Q: What does LDA give for Al2InBNP3 [Cm] (remark: doubtful: it includes the strain energy of another functional's geometry)?
A: The energy of formation is -0.38 eV/atom.

Task: estimate the PBEsol result for BaCa2Mg6Sb6 [P-31m].
Answer: bulk modulus 41 GPa

Task: estimate the PBEsol result for Sr5CaMg2Ag4 [I4/mmm] (constrained to the BaSr5Mg2Ag4 lattice) (remark: without LO-TO splitting).
Answer: top optical phonon 159 cm-1

Task: estimate the r²SCAN result for ScInAu2O6 [P2/m].
Answer: energy of formation -1.47 eV/atom

Q: What does PBEsol give for Ba4PBiO [I4mm]?
A: The lowest optical phonon at the zone centre (negative if imaginary) is 22.71 cm⁻¹.

Task: estimate the r²SCAN result for VCo3Al2 [P4/mmm] (under uniaxial strain of +2.4% in the [001] direction, other dimensions fixed).
Answer: net moment 0.38 μB/atom

Task: estimate the HSE12s result for TiIr3 [Pm-3m] (constrained to the TiNi3 lattice) (remark: without LO-TO splitting).
Answer: top optical phonon 366 cm-1

Q: What does HSE06 give for In3AlSb3As [Pmm2]?
A: The mean electron mass is 0.04 m_e.

Q: What does r²SCAN give for MoPtNi2 [Pmm2]?
A: The density is 13.10 g/cm³, the mean distance to the nearest neighbour is 2.453 Å, the lattice constant a is 2.681 Å, the lattice constant b is 3.733 Å, the lattice constant c is 5.174 Å and the shortest distance from Pt to another atom is 2.525 Å.

Task: estimate the r²SCAN result for CaSrF2 [C2/m].
Answer: volume 22.3 Å³/atom

Q: What does MACE-MPA-0+D3(BJ) (machine-learned potential) give for Cd2TiO4 [C2/m] (remark: without LO-TO splitting)?
A: The top optical phonon is 668 cm-1.

Task: estimate the vdW-DF result for MgTiPdIn [P4mm] (constrained to the MgTiCuIn lattice).
Answer: density of states within about 0.2 eV of the Fermi level 0.927 states/eV per atom and mean Fermi velocity 2.794 10⁵ m/s

Task: estimate the r²SCAN result for CaMgY4O8 [Amm2].
Answer: density 4.761 g/cm³, mean distance to the nearest neighbour 2.222 Å, lattice constant a 10.81 Å, lattice constant b 3.255 Å, lattice constant c 10.87 Å and mean distance from Ca to its 2 nearest neighbours 2.285 Å

Q: What does PBEsol give for CsZnBiBr6 [P312]?
A: The volume is 38.7 Å³/atom.

Task: estimate the PBEsol result for Ga3AlN4 [Cm].
Answer: lowest optical phonon at the zone centre (negative if imaginary) 108.8 cm⁻¹

Task: estimate the r²SCAN result for YPb2 [Cmcm] (+1.5% (100) biaxial strain).
Answer: volume 29.0 Å³/atom
As measured, unstrained YPb2 (Cmcm) has a volume of 27.77 Å³/atom (diffraction).

Q: What does MACE-MPA-0 (machine-learned potential) give for Ba2YZrO6 [C2/m] (under biaxial strain of +2.4% in the (001) plane, other dimensions fixed)?
A: The lowest optical phonon at the zone centre (negative if imaginary) is 39.27 cm⁻¹.

Q: What does HSE06 give for InGa3PBi3 [P3m1]?
A: The energy of formation is -0.02 eV/atom.

Q: What does LDA give for Ca2MnI6 [P-31m]?
A: The largest spin moment on one atom is 4.295 μB, the shear modulus (Hill average) is 10.06 GPa, the Young's modulus (Hill average) is 25.77 GPa, the elastic constant C11 is 41.35 GPa, the elastic constant C12 is 12.59 GPa and the elastic constant C13 is 10.84 GPa.

Q: What does PBEsol give for Mo2NiSi2 [P4/mbm]?
A: The bulk modulus is 236 GPa.

Task: estimate the HSE06 result for RbNiSe2 [I-4m2].
Answer: lowest optical phonon at the zone centre (negative if imaginary) 71.22 cm⁻¹

Q: What does r²SCAN give for HfTi5C6 [P-3m1]?
A: The resistivity from phonons at 300 K (in the basal plane) is 13.43 μΩ cm, the resistivity from phonons at 300 K (along c) is 14.27 μΩ cm, the electron-phonon coupling constant λ is 0.215 and the electrons' mean free path at 300 K is 20.08 nm.

Task: estimate the PBEsol result for La2ZrN3 [P-3m1].
Answer: lowest optical phonon at the zone centre (negative if imaginary) 94.27 cm⁻¹, resistivity from phonons at 300 K (in the basal plane) 21.77 μΩ cm, resistivity from phonons at 300 K (along c) 25.35 μΩ cm, electron-phonon coupling constant λ 0.457 and electrons' mean free path at 300 K 7.457 nm

Task: estimate the Hartree-Fock result for zirconium(IV) molybdate (ZrMo2O8) [Pmn21] ([010] axis strained uniaxially by +2%).
Answer: computed band gap 13.00 eV